Simulation summary

MgAgAl4 [#12] by HISS+SOC -> average DOS within approximately ±0.2 eV of the Fermi level 0.275 states/eV per atom
MoIr2Cu [#123] by OFR2 -> average DOS within approximately ±0.2 eV of the Fermi level 0.870 states/eV per atom, avg. Fermi velocity vF 4.991 10⁵ m/s
Y3AgZn2 [#164] by WC -> average DOS within approximately ±0.2 eV of the Fermi level 1.007 states/eV per atom
Sn2NbS3Se3 [#156], at 2 gigapascals by DFT (LDA) -> average DOS within approximately ±0.2 eV of the Fermi level 0.288 states/eV per atom
Cs2NaZnF6 [Fm-3m], at 8 GPa by DFT-PBEsol (remark: doubtful: the average over energy may be far from the value at the Fermi level itself, and can even change the other way) -> average DOS within approximately ±0.2 eV of the Fermi level 1.070 states/eV per atom
HfZrAuZn [#99] by optB88-vdW -> average DOS within approximately ±0.2 eV of the Fermi level 0.891 states/eV per atom, avg. Fermi velocity vF 2.583 10⁵ m/s
ZrV5Ga2N2 [#38] by DFT-PBEsol -> average DOS within approximately ±0.2 eV of the Fermi level 0.805 states/eV per atom
Ti2Li [#139], at the lattice parameters of Ti2Ag by DFT-r2SCAN -> average DOS within approximately ±0.2 eV of the Fermi level 0.641 states/eV per atom, avg. Fermi velocity vF 3.435 10⁵ m/s
TiGe [#198], at the lattice parameters of CrGe by BEEF-vdW -> average DOS within approximately ±0.2 eV of the Fermi level 0.803 states/eV per atom
Co2FeSi [#225], +2.25% biaxial strain parallel to (001) by DFT-r2SCAN -> average DOS within approximately ±0.2 eV of the Fermi level 0.169 states/eV per atom, avg. Fermi velocity vF 9.285 10⁵ m/s, highest spin moment of any atom 3.143 μB, E_strain 11.53 meV atom⁻¹, average in-plane normal stress (+ tensile, − compressive) 7.383 GPa [measured: unstrained Co2FeSi (L2_1 full Heusler, Fm-3m): ordered moment = 2.6 μB (for Fe, 300 K, XMCD at L2)]
FeB-type HfSi [Pnma] by DFT (LDA) -> average DOS within approximately ±0.2 eV of the Fermi level 0.231 states/eV per atom
Mg3RhCu2 [#123] by DFT-HSE06 -> average DOS within approximately ±0.2 eV of the Fermi level 0.250 states/eV per atom
CoMo3 [Immm], +1% uniaxial strain along [001] by LDA+SOC -> average DOS within approximately ±0.2 eV of the Fermi level 1.247 states/eV per atom, highest spin moment of any atom 0.960 μB, maximum absolute m_orb over all atomic sites 0.057 μB
TiMoCN [#164] by DFT-PBEsol -> average DOS within approximately ±0.2 eV of the Fermi level 0.542 states/eV per atom, Hill-averaged shear modulus GH 209.7 GPa, aggregate Young's modulus Y (VRH) 516.0 GPa, single-crystal elastic constant C11 570.1 GPa, single-crystal elastic constant C12 180.2 GPa, single-crystal elastic constant C13 159.4 GPa
SrCuIn2Sn [#107], at the lattice parameters of SrAgIn2Sn by r²SCAN+rVV10 -> average DOS within approximately ±0.2 eV of the Fermi level 0.214 states/eV per atom
NbPtGe [#186] by DFT-r2SCAN -> average DOS within approximately ±0.2 eV of the Fermi level 0.685 states/eV per atom, Drude plasma energy ħω_p averaged over directions 3.225 eV, ωp (basal plane) 3.012 eV, ωp ∥ c 3.615 eV, directionally averaged resistivity–mean free path product 15.24 10⁻¹⁶ Ω m², resistivity–mean free path product in the basal plane 17.66 10⁻¹⁶ Ω m²
Mg3AlN3 [#123] by DFT-HSE06 -> average DOS within approximately ±0.2 eV of the Fermi level 0.204 states/eV per atom, single-crystal elastic constant C11 204.0 GPa, single-crystal elastic constant C12 65.52 GPa, single-crystal elastic constant C13 48.94 GPa, single-crystal elastic constant C33 270.5 GPa, single-crystal elastic constant C44 -33.24 GPa
SnGe3 [R-3m], +2% uniaxial strain along [11-20] by r²SCAN+SOC -> average DOS within approximately ±0.2 eV of the Fermi level 0.035 states/eV per atom
V2PtS4Se2 [#12] by DFT-r2SCAN -> average DOS within approximately ±0.2 eV of the Fermi level 0.341 states/eV per atom, spin polarization around the Fermi energy 54.20 %, highest spin moment of any atom 1.218 μB
TiMoZn4 [#123] by DFT-r2SCAN -> average DOS within approximately ±0.2 eV of the Fermi level 0.392 states/eV per atom, Drude plasma energy ħω_p averaged over directions 4.421 eV, ωp (basal plane) 5.066 eV, ωp ∥ c 2.701 eV, directionally averaged resistivity–mean free path product 15.74 10⁻¹⁶ Ω m², resistivity–mean free path product in the basal plane 12.09 10⁻¹⁶ Ω m²
MoPt5 [#65] by r²SCAN-L -> average DOS within approximately ±0.2 eV of the Fermi level 1.112 states/eV per atom
TaCu3 [#187] by DFT (LDA) -> average DOS within approximately ±0.2 eV of the Fermi level 0.518 states/eV per atom, avg. Fermi velocity vF 5.491 10⁵ m/s
perovskite LiNiH3 by DFT-HSE06 -> average DOS within approximately ±0.2 eV of the Fermi level 0.112 states/eV per atom, Hill-averaged shear modulus GH 64.36 GPa, aggregate Young's modulus Y (VRH) 158.5 GPa, single-crystal elastic constant C11 222.1 GPa, single-crystal elastic constant C12 36.18 GPa, single-crystal elastic constant C44 50.13 GPa
WPdPt [#63] by WC -> average DOS within approximately ±0.2 eV of the Fermi level 0.628 states/eV per atom